Computed values

| Compound | Symmetry | Case | expt. | Method | Remark | Result |
|---|---|---|---|---|---|---|
| MgCd2Zn3Te6 | Cm | -0.75% biaxial strain in the (010) plane | - | HSE06 | - | theoretical direct band gap 1.872 eV |
| CFI₃ | Pnma, #62 | at p = 6 GPa | - | PBEsol+D3(BJ) | - | theoretical band gap 1.5 eV |
| AsCoS | Pmn2₁, #31 | - | AsCoS (Pca21): volume 14.51 Å³/atom (diffraction) | PET-OMat-S (machine-learned potential) | - | average volume per atom 15 Å3/atom |
| Au₃Y₄Zn | P4/mmm, #123 | - | - | PET-OMAD-S (machine-learned potential) | - | G_VRH 33.83 GPa; Young's modulus E in the Hill approximation 88.90 GPa; single-crystal elastic constant C11 116.9 GPa; single-crystal elastic constant C12 63.22 GPa; single-crystal elastic constant C13 60.91 GPa; single-crystal elastic constant C33 113.8 GPa |
| C₃HfNbTa₂ | R3m, #160 | - | - | PET-OMat-S (machine-learned potential) | without LO-TO splitting | top zone-centre optical mode 683 cm⁻¹ |
| N₄Ti₇Zr | Amm2, #38 | uniaxially strained by +1.6% along [100] | - | GFN1-xTB (tight binding) | - | E_strain 2.310 meV/atom; axial stress under uniaxial loading (tensile positive) 3.165 GPa |
| ClCsGeO₆ | P312, #149 | uniaxial strain ∥ [112̄0]: +1.6%, transverse dimensions constant | - | r²SCAN0 | - | theoretical band gap 5.1 eV |
| Sr2LuO3F | P4/nmm | on the lattice of Sr2ScO3F | - | PBEsol | - | theoretical direct band gap 2.762 eV |
| Al₄Co₂TaTi | Pmm2, #25 | +1.5% biaxial strain parallel to (010), zero out-of-plane strain | - | r²SCAN | - | density of states within about 0.2 eV of the Fermi energy 0.384 states/eV per atom; E_strain 6.801 meV/atom; avg. in-plane stress (+ = tension) 5.150 GPa |
| MnCoPd2Ni8 | P-1 | +1.6% biaxial strain in the (001) plane | - | PBEsol | - | net magnetization 0.9 μB per atom |
| HfO₃Sr | Cmcm, #63 | uniaxially strained by +1% along [100] | - | HSE06 | - | average volume per atom 21 Å3/atom |
| Nb₄Ta₅ | Fmmm, #69 | uniaxial strain ∥ [010]: -2.25%, transverse dimensions constant | - | r²SCAN+SOC | - | density of states within about 0.2 eV of the Fermi energy 1.285 states/eV per atom |
| Mg₂Pb₂S₃Se | R3m, #160 | - | - | PBEsol | - | m_h* (harmonic average over directions) 0.307 m_0 |
| AlIr₃Pd₃Pt | C2/c, #15 | - | - | PET-OMat-S (machine-learned potential) | - | lowest Γ-point phonon frequency excluding acoustic modes (imaginary reported as negative) 62.29 cm⁻¹ |
| C₈H₁₀N₂ | P2₁/c, #14 | at p = 2 GPa | - | GW (G0W0@PBEsol) | - | theoretical band gap 9.0 eV |
| Hf₂N₄VZr | Pmmm, #47 | - | - | PET-OMat-S (machine-learned potential) | - | lowest Γ-point phonon frequency excluding acoustic modes (imaginary reported as negative) 76.71 cm⁻¹ |